{"compound": "PbGe4Se3Te2", "space_group": "No. 160", "system": "-1.2% isotropic strain within the (0001) plane", "method": "r2SCAN", "ε_zz (z normal to the (0001) plane) [%]": 1.783}
{"compound": "SrCaO2", "space_group": "No. 62", "method": "MACE-MPA-0 (machine-learned potential)", "G_VRH [GPa]": 40.17, "modulus of elasticity (Hill average) [GPa]": 103.9, "ΔE relative to P-6m2 [meV atom⁻¹]": -24.54, "ν_VRH": 0.293, "longitudinal sound velocity v_l (polycrystalline) [km/s]": 5.805, "transverse acoustic velocity v_T in polycrystalline form [km/s]": 3.139}
{"compound": "Sc2GaN3", "space_group": "No. 71", "method": "r2SCAN", "mean atomic volume [Å3/atom]": 11}
{"compound": "TaMo3As4", "space_group": "No. 36", "method": "r2SCAN", "calculated band gap [eV]": 0.0}
{"compound": "Ge8S2Se5Te", "space_group": "No. 6", "system": "under uniaxial strain of +2% in the [100] direction", "method": "r2SCAN", "effective mass of electrons [m0]": 0.26}
{"compound": "BiSbSeTe2", "space_group": "No. 12", "system": "C2/m ordering, 56% unlike pairs", "method": "PBE+D3(BJ)", "unit cell dimension a [Å]": 19.80, "b lattice parameter [Å]": 4.235, "unit cell dimension c [Å]": 7.347, "crystal density [g cm⁻³]": 7.224, "mean nearest-neighbour distance [Å]": 2.991, "cell angle beta (conventional cell) [°]": 97.08}
{"compound": "ZrSe2", "space_group": "P42/nmc", "method": "r2SCAN", "calculated direct band gap [eV]": 0.835, "lab value": "ZrSe2 (P-3m1): smallest direct gap 1.61 eV"}
{"compound": "Zn2SSe", "space_group": "No. 160", "method": "PBEsol", "ΔE relative to P3m1 [meV atom⁻¹]": -0.91}
{"compound": "La3NbO7", "space_group": "No. 63", "system": "under uniaxial strain of +1.2% in the [100] direction", "method": "r2SCAN", "longest O bond length in the first coordination shell [Å]": 2.440, "mean strain normal to the load axis [%]": -0.475}
{"compound": "CoFe", "space_group": "Pm-3m", "method": "PBE", "remark": "doubtful", "net magnetic moment μ [μB per atom]": 0.0, "lab value": "saturation moment per atom 2.5 μB (0 K)"}
{"compound": "Fe2CoPd5", "space_group": "P4/mmm", "system": "+0.75% biaxial strain in the (100) plane", "method": "WC", "density of states N(E) averaged over approximately E_F ± 0.2 eV [states/eV per atom]": 0.682, "spin polarisation of the electronic states near the Fermi level [%]": -53.80, "maximum local spin moment [μB]": 3.152}
{"compound": "thenardite (Na2SO4)", "space_group": "No. 70", "method": "PBEsol", "unit cell dimension a [Å]": 5.871, "b lattice parameter [Å]": 9.789, "unit cell dimension c [Å]": 12.31, "crystal density [g cm⁻³]": 2.666, "mean nearest-neighbour distance [Å]": 1.730, "lab value": "a = 5.86 Å (oF56, on the paper's own axes), density 2700 kg/m³, or 2.7 g/cm³ (323 to 373 K)"}
{"compound": "CoNi2Cu2", "space_group": "R3m", "system": "-1% biaxial strain in the (0001) plane", "method": "PBEsol", "mean atomic volume [Å3/atom]": 11}
{"compound": "TlMgLaMoO6", "space_group": "No. 216", "method": "PBE", "calculated direct band gap [eV]": 1.655}
{"compound": "CuCo5Te8", "space_group": "No. 216", "method": "PET-OMat-S (machine-learned potential)", "K_0 [GPa]": 73}
{"compound": "Li6CS", "space_group": "No. 187", "method": "PBEsol", "density of states N(E) averaged over approximately E_F ± 0.2 eV [states/eV per atom]": 0.110}